Simulation summary

| Formula | Space group | System | Functional | Remark | Calculated widest gap near the Fermi level [eV] | Calculated gap between filled and empty levels [eV] | observed |
|---|---|---|---|---|---|---|---|
| tausonite (strontium titanium trioxide) | - | molybdenum atom occupying a titanium lattice site, 1/8 substitution | DFT-PBEsol | doubtful: the moment doesn't fit the electron count, so bands are partly filled on this k-mesh | 1.469 | 0.000 | undoped SrTiO3 (perovskite, Pm-3m): band gap = 3.3 eV |
| tetragonal dibarium germanate (Ba2GeO4) | I4/mmm, no. 139 | - | DD-r2SCANH | - | 5.193 | 5.193 | - |